Simulation summary

formula & symmetry & system & experiment & method & remark & result \\
\hline
rutile titanium(IV) oxide & P42/mnm, #136 & - & a = 4.59 Å (tP6), density 4.25 g/cm³ (rutile, from X-ray cell) & PBEsol & - & lattice parameter along the a axis 4.598 angstrom; lattice parameter c 2.946 angstrom; density ρ 4.257 g cm⁻³; mean nearest-neighbour (NN) spacing 1.947 angstrom; minimum distance from Ti to its nearest neighbors 1.947 angstrom; maximum first-shell Ti–neighbour separation r_max 1.979 angstrom \\
InB3N4 & Imm2, #44 & - & - & PET-OMat-S+D3(BJ) (machine-learned potential) & - & mean atomic volume 12 Å³ per atom \\
alpha2-trititanium aluminide & - & - & density 4.2 g/cm³, a = 5.768, c = 4.642 Å (300 K, diffraction) & PBE & - & density ρ 4.248 g cm⁻³; mean nearest-neighbour (NN) spacing 2.829 angstrom; lattice parameter along the a axis 5.753 angstrom; lattice parameter c 4.652 angstrom; mean distance d_avg of the 12 nearest atoms from the Ti site 2.870 angstrom \\
GaPO4 (gallium(III) phosphate) & I-4, #82 & under uniaxial strain of +3.6% in the [110] direction, other dimensions fixed & unstrained GaPO4 (P3121): band gap 7.1 eV & rSCAN & - & theoretical smallest direct gap 5.623 eV \\
GeSi3O8 & Cmmm, #65 & (001) plane strained biaxially by +0.8% & - & PBEsol & - & electron effective mass 0.41 m0 \\
Hf2Si3C5 & R3m, #160 & - & - & LDA & - & mean atomic volume 12 Å³ per atom \\
In2Ga3Al3N8 & Pm, #6 & Pm ordering, 67% unlike pairs & - & PBEsol & - & mean atomic volume 12 Å³ per atom \\
Al2AsSb & P-4m2, #115 & - & - & r2SCAN & without LO-TO splitting & ω_max(Γ) 366 cm^-1 \\
Li2FeO3 & Cmc21, #36 & (100) plane strained biaxially by +1% & - & PBEsol & - & magnetic moment 0.0 Bohr magnetons per atom \\
NbNiAl2 & I-4m2, #119 & - & - & r2SCAN & - & mean atomic volume 15 Å³ per atom \\
MoN & P63/mmc & +1.6% biaxial strain in the (10-10) plane, other dimensions held & - & PBE & - & mean nearest-neighbour (NN) spacing 2.180 angstrom; minimum distance from Mo to its nearest neighbors 2.161 angstrom; maximum first-shell Mo–neighbour separation r_max 2.244 angstrom \\
FeNiCl4 & C2/m, #12 & +1.6% [010] uniaxial strain & - & rev-vdW-DF2 & - & magnetic moment 1.0 Bohr magnetons per atom \\
VNiZn & Imm2 & - & - & PBE & - & mean atomic volume 13 Å³ per atom \\
Pb2ZrHfO6 & R3m, #160 & +1.6% [0001] uniaxial strain & - & GW (G0W0@PBE) & - & theoretical smallest direct gap 3.784 eV \\
cubic perovskite potassium trifluoromagnesate & - & +1.5% [110] uniaxial strain & - & PET-OMat-S (machine-learned potential) & - & E_strain 0.961 meV per atom; axial stress under uniaxial loading (tensile positive) 1.538 GPa \\
Sr4RuIrO8 & C2/m, #12 & - & - & PBEsol & - & mean atomic volume 14 Å³ per atom \\